Simulation summary

HSE12s run on Au6CuPdIn2 (P3m1), 1 + 1 superlattice finished: density of electronic states g(E) within roughly 0.4 eV on either side of the Fermi level = 0.279 states/eV per atom
WC run on NbMoB4 (P6/mmm), 1 + 1 superlattice finished: density of electronic states g(E) within roughly 0.4 eV on either side of the Fermi level = 0.403 states/eV per atom
r²SCAN run on delafossite ScCuO2 (R-3m, No. 166) finished: atomic volume = 12.8 Å^3/atom [measured: volume 12.75 Å³/atom (diffraction)]
r²SCAN run on Au2KAs (I-42d, No. 122) finished: D_calc = 6.585 g/cm3, average nearest-neighbor distance = 2.721 Å, unit-cell parameter a = 5.713 Å, unit-cell edge length c = 15.70 Å, average bond length from As to its 4 closest atoms = 2.439 Å
MACE-MPA-0 (machine-learned potential) run on Al3Co4Si (P4/mmm, No. 123) finished: bulk elastic modulus = 202 GPa
MACE-MPA-0+D3(BJ) (machine-learned potential) run on SrBaOTe (P4/nmm, No. 129), 1/1 superlattice finished: atomic volume = 29.3 Å^3/atom
r²SCAN run on Sc2AsBi (R-3m, No. 166) finished: formation enthalpy = -1.21 eV atom⁻¹
rVV10 run on PbAt2, sheet, two layers, turned 180°, At over Pb finished: IP = 5.87 eV
AM05 run on Cr4VNb (F-43m, No. 216), 1/1 superlattice finished: spectral reflectance at 589 nm = 68.38 %, refractive index n (λ = 589 nm) = 4.586, 589 nm extinction coefficient = 5.178, refractive index n (λ = 193 nm) = 0.863, 193 nm extinction coefficient = 2.691
HSE run on Pt3SrB (P4mm, No. 99) finished: formation enthalpy = -0.69 eV atom⁻¹
HSE03 run on InSb2Se, two-dimensional crystal, bilayer, parallel stacking, Sb over In finished: calculated band-gap energy = 0.00 eV
PET-OMAD-S+D3(BJ) (machine-learned potential) run on Mg2Zn2SSe3 (Fmm2), 3 + 3 superlattice finished: atomic volume = 22.6 Å^3/atom
optPBE-vdW run on AuPdTi (Cmme, No. 67), 2/2 superlattice finished: calculated band-gap energy = 0.00 eV
GAM run on Hf3Zr3GeBi2 (P-6, No. 174), 1/1 superlattice (remark: doubtful: it relaxed to a cell whose proportions differ from the given one's by over 8%) finished: atomic volume = 22.6 Å^3/atom
GGA-PBEsol run on CoNiFeCu (Pmn21), 2 + 2 superlattice finished: magnetic moment per atom = 1.18 μB per atom
GGA-PBEsol run on Al2PBi (R-3m, No. 166) finished: spectral reflectance at 589 nm = 58.72 %, refractive index n (λ = 589 nm) = 3.971, 589 nm extinction coefficient = 3.710, refractive index n (λ = 193 nm) = 0.654, 193 nm extinction coefficient = 2.488